According to r²SCAN, FeCo4Ni2 [Cm] has a cell volume per atom of 11 Å³ per atom.
According to r²SCAN, a neutral Te vacancy (4-fold site) in RuFeTe4 [P2/m] (24-atom cell) has a mean outward relaxation of the nearest neighbours around the defect of -0.012 angstrom and a largest displacement of a host atom of 0.287 angstrom.
According to PBEsol+SOC, a (110)-oriented cubic AlMn₂Mo surface [Fm-3m] (4.1 Å thin film) (remark: doubtful) has an electron work function of 4.5 eV.
At the HSE level, a bismuth-for-titanium substitution (Bi_{Ti}) in L12 Rh₃Ti (1 out of 8) (remark: doubtful) shows an energy of substitution of 2.5 eV.
At the r²SCAN level, the (101) surface of TaW6 [I4/mmm] (9.4 Å film) shows a surface energy of 4.2 J/m2.
At the GGA-PBEsol level, rhombohedral PtPd₃Rh₄O₈ [R-3m] shows a cell volume per atom of 12 Å³ per atom.
At the DFT-LDA level, Ti substituting for Co in Co2FeAl [Fm-3m] (1 in 16) (remark: doubtful: it includes the strain energy of another functional's geometry) shows an energy of substitution of 0.5 eV.
According to r²SCAN, trigonal Hf₃C₂N [P-3m1] has a cell volume per atom of 12 Å³ per atom.
At the r²SCAN level, cubic FeRuZrSc [F-43m] (remark: doubtful) shows a near-Fermi-level density of states (DOS, window half-width ≈ 0.4 eV) of 0.793 states/eV per atom.
According to GGA-PBEsol, a (111) surface slab of Pt₆Cr₂B (film thickness ~14 Å, plane indexed on the ordered lattice, V replacing the outermost Cr atoms) has a net magnetization of 0.6 μB/atom.
According to rev-vdW-DF2, the (110) surface of ZrV2Ru3 [P4/mmm] (8.4 Å film) has an electron work function of 4.6 eV.
According to r²SCAN+rVV10, an arsenic-for-silicon substitution (As_{Si}) in orthorhombic Ti₃SiO [Cmcm] (1 out of 6) has a near-Fermi-level density of states (DOS, window half-width ≈ 0.4 eV) of 0.477 states/eV per atom.
According to r²SCAN, triclinic Ag₃AsO₄ (silver arsenate) [P-1] has a theoretical maximum bandgap in the neighbourhood of the Fermi energy of 0.296 eV and a theoretical occupied-unoccupied gap of 0.296 eV. As measured, Ag3AsO4 (P-43n) has a band gap of 1.55 eV (powder, diffuse reflectance).
At the HSE06+D3 level, rhombohedral NiPd₃S₈ [R-3m] shows a theoretical band gap E_g of 0.7 eV.
According to HISS, a (100)-oriented orthorhombic ordered InP₀.₅As₀.₅ surface [Pmn2₁] (4.2 Å thin film) has a theoretical band gap E_g of 2.5 eV.
At the BEEF-vdW level, a neutral In vacancy in CuInHf2O6 [R3] (40-atom cell, from the pure elements) (remark: doubtful: it includes the strain energy of another functional's geometry) shows an E_f of 3.7 eV.
At the PBEsol+DMFT level, Mg2Ti3AlS8 [R-3m] shows a largest long-lived d-shell local moment in the paramagnetic state of 0.648 μ_B and a maximum equal-time d-shell moment of 1.534 μ_B.
At the DFT-LDA level, a (11-20)-oriented B8 aluminum phosphide surface (8.9 Å thin film) shows a surface energy of 1.2 J/m2.
At the r²SCAN level, a (110)-oriented tetragonal CdKRbO₂ surface [I4mm] (5.6 Å thin film) shows a conduction band minimum below the vacuum level of 1.8 eV.
At the DFT-LDA level, a two-dimensional crystal of monoclinic SnWS₄ [C2/m] (2-layer-thick film) (remark: doubtful) shows an electron work function of 6.1 eV.
At the HSE level, an aluminum-for-germanium substitution (Al_{Ge}) in tetragonal Hf₂Ge [I4/mcm] (1 out of 8) shows an energy of substitution of 1.1 eV.
At the GGA-PBEsol level, orthorhombic RuIrCa [Imma] shows a θ_D^el of 275.2 K.
According to PET-OMat-S (machine-learned potential), orthorhombic ordered Cu₂HgSn₀.₅Ge₀.₅S₄ [Amm2] has a bulk modulus K of 64 GPa.
According to SevenNet-0+D3(BJ) (machine-learned potential), a (110)-oriented orthorhombic Sr₂OTe surface [Cmcm] (12.2 Å thin film) has a surface energy of 0.7 J/m2.